Simulation summary

orthorhombic AuGa (No. 62), (100) surface, film 9.3 angstroms in thickness by LDA → work function Φ 4.61 eV
hexagonal Pd6Ge2Si (No. 189), (10-10) surface, film 5.8 angstroms in thickness by LDA → work function Φ 4.95 eV
hexagonal RhCo (No. 187), (11-20) surface, film 5.2 angstroms in thickness by PBEsol → work function Φ 4.68 eV
tetragonal MnSn2 (No. 140), (101) surface, film 10.3 angstroms in thickness by r²SCAN → work function Φ 4.33 eV
GeGa2Te4 (R3m), sheet, 1 layer by rev-vdW-DF2 (remark: doubtful) → work function Φ 5.08 eV
orthorhombic ZrTiSi4 (No. 38), (010) surface, film 9.0 angstroms in thickness by PBE → work function Φ 4.37 eV
α-ThSi2, (110) surface, film 5.8 angstroms in thickness by r2SCAN+SOC → work function Φ 3.67 eV
rhombohedral PtTe (No. 166), two-dimensional structure, 2-layer stack by LDA → work function Φ 4.83 eV
body-centered cubic Mo, (110) surface, film 6.7 angstroms in thickness by r²SCAN → work function Φ 4.70 eV [experiment: work function = 4.95 eV ((110) face)]
cubic PbLi2Sn (No. 225), (110) surface, film 7.4 angstroms in thickness by WC → work function Φ 3.98 eV
tetragonal HfCoNiSi2 (No. 119), (100) surface, film 7.4 angstroms in thickness by PBEsol → work function Φ 4.50 eV
trigonal HfMoCN (No. 156), (11-20) surface, film 9.0 angstroms in thickness by PBE → work function Φ 4.02 eV
hexagonal CrSi2, (0001) surface, film 10.5 angstroms in thickness by PBEsol → work function Φ 4.34 eV [experiment: CrSi2 (C40, P6222): work function = 3.9 eV]
tetragonal BaHfZn2 (No. 123), (110) surface, film 9.9 angstroms in thickness by PBE → work function Φ 2.51 eV
orthorhombic PtSi, (001) surface, film 14.8 angstroms in thickness by PBEsol → work function Φ 4.79 eV [experiment: PtSi (Pnma): work function = 4.97 eV]
tetragonal HfCd (No. 129), (110) surface, film 6.4 angstroms in thickness by PBEsol → work function Φ 3.87 eV